Calculated properties

compound & space group & case & functional & remark & result & measured \\
\hline
Y2ScInN4 & I-4m2 & - & r²SCAN & - & electron effective mass 0.35 m₀ & - \\
orthorhombic Ta2W2Mo(010) slab & #42 & slab thickness = 9.1 Å & EAM (force field) & - & surface formation energy 2.2 J m-2 & - \\
bcc wolfram & - & molybdenum substitutional (Mo_W), 12.5% Mo substitution & SCAN & - & average DOS within approximately ±0.4 eV of the Fermi level 0.461 states/eV per atom & - \\
Co3PdGe4 & C2/m & - & MACE-MPA-0 (machine-learned potential) & - & V/N 14 Å^3/atom & - \\
Ga2Al3NP4 & Cm & (010) surface, 3.7 Å film & PBE & doubtful: it includes the strain energy of another functional's geometry & surface formation energy 0.6 J m-2 & - \\
Al2InGa3N6 & C2/m & - & PBE & - & harmonic average of the effective mass of holes over crystal directions 0.567 m₀; polycrystalline shear modulus in the Voigt-Reuss-Hill approximation 118.2 GPa; E_VRH 298.2 GPa; highest Γ-point phonon frequency of the simulation cell 660.9 cm-1; mixing energy relative to InGaN2 and AlGaN2 in the R-3m structure 52.96 meV atom⁻¹; Poisson's ratio (Hill) 0.262 & - \\
In3GaN4 & Cm & (010) surface, 6.9 Å film & SCAN & - & electron affinity 4.7 eV & - \\
orthorhombic Ti2TaVSi4 & #25 & neutral silicon antisite on the titanium site (Si_Ti) (next to 8 Si and 4 V), periodic cell with 32 atoms & r²SCAN & - & average DOS within approximately ±0.4 eV of the Fermi level 0.521 states/eV per atom & - \\
alpha-antimony tritelluride & - & neutral antimony antisite on the tellurium site (Sb_Te) (6-fold site), biaxially strained by +2% in the (0001) plane, supercell of 35 atoms, tellurium-rich & PET-OMat-S+D3(BJ) (machine-learned potential) & - & energy of formation 1.0 eV & - \\
L12 FePd3(111) slab & #221 & slab thickness = 4.4 Å & PBEsol & - & magnetic moment 1.0 Bohr magnetons per atom & - \\
rhombohedral ordered Mg0.5Hg0.5S & #160 & gallium substitutional on magnesium (Ga_Mg), substitution level 1/7 & PET-OMat-S (machine-learned potential) & - & substitution energy 1.7 eV & - \\
tetragonal ZrTiCoSi2 & #119 & - & r²SCAN & - & average DOS within approximately ±0.4 eV of the Fermi level 0.590 states/eV per atom; degree of spin polarisation around E_F 36.91 %; maximum local spin moment 1.191 μ_B & - \\
CuAl4 & I4/m & (001) surface, 7.9 Å film & MACE-MPA-0 (machine-learned potential) & - & surface formation energy 0.9 J m-2 & - \\
orthorhombic PdNiGeSi & #31 & - & SevenNet-0 (machine-learned potential) & doubtful: it relaxed to a cell whose proportions differ from the given one's by over 8%; without LO-TO splitting & ω_max(Γ) 370 cm-1 & - \\
high-temperature clinoenstatite (magnesium metasilicate) & #15 & - & HSE06@PBE & - & calculated minimum vertical band gap 6.761 eV & MgSiO3 (enstatite, Pbca): band gap 8.8 eV (300 K, normal-incidence specular reflectance) \\
orthorhombic Ag3Sn(100) slab & - & slab thickness = 4.8 Å & MACE-MPA-0 (machine-learned potential) & - & surface formation energy 0.6 J m-2 & - \\
orthorhombic Hf2Mo2CN(100) slab & #65 & slab thickness = 13.9 Å & PBE & - & average DOS within approximately ±0.2 eV of the Fermi level 0.685 states/eV per atom & - \\
rhombohedral ordered Ga0.25Al0.75Sb(11-20) slab & #160 & slab thickness = 6.5 Å & r²SCAN+D3(BJ) & - & ionization potential (IP) 5.0 eV & - \\
cubic tantalum metal(110) slab & #229 & slab thickness = 9.3 Å & LDA & doubtful: it includes the strain energy of another functional's geometry & surface formation energy 2.6 J m-2 & Ta (Im-3m): mean surface energy 2.5 J/m² (at the melting point) \\
rock salt NaCl(110) slab & #225 & slab thickness = 7.9 Å & PBE & - & calculated minimum vertical band gap 4.314 eV & bulk NaCl (Fm-3m): optical gap 7.9 eV (lowest absorption peak) \\
tetragonal PbCdS2 & #123 & - & PBE & - & average DOS within approximately ±0.4 eV of the Fermi level 0.134 states/eV per atom & - \\
chalcopyrite zinc germanium diarsenide & - & neutral interstitial oxygen atom (O_i), periodic cell with 32 atoms & PBE & - & maximum host-atom displacement 0.494 Å & - \\
orthorhombic ordered Ta0.5Nb0.5Mo0.5W0.5Se4 & #25 & - & rev-vdW-DF2 & - & average bond length from Mo to its 6 closest atoms 2.557 Å & - \\
rhombohedral ordered Hf0.6Zr0.4C & #166 & - & SevenNet-l3i5 (machine-learned potential) & - & polycrystalline shear modulus in the Voigt-Reuss-Hill approximation 162.2 GPa; E_VRH 394.4 GPa; single-crystal elastic constant C11 442.9 GPa; single-crystal elastic constant C12 121.0 GPa; single-crystal elastic constant C13 131.9 GPa; single-crystal elastic constant C33 427.8 GPa & - \\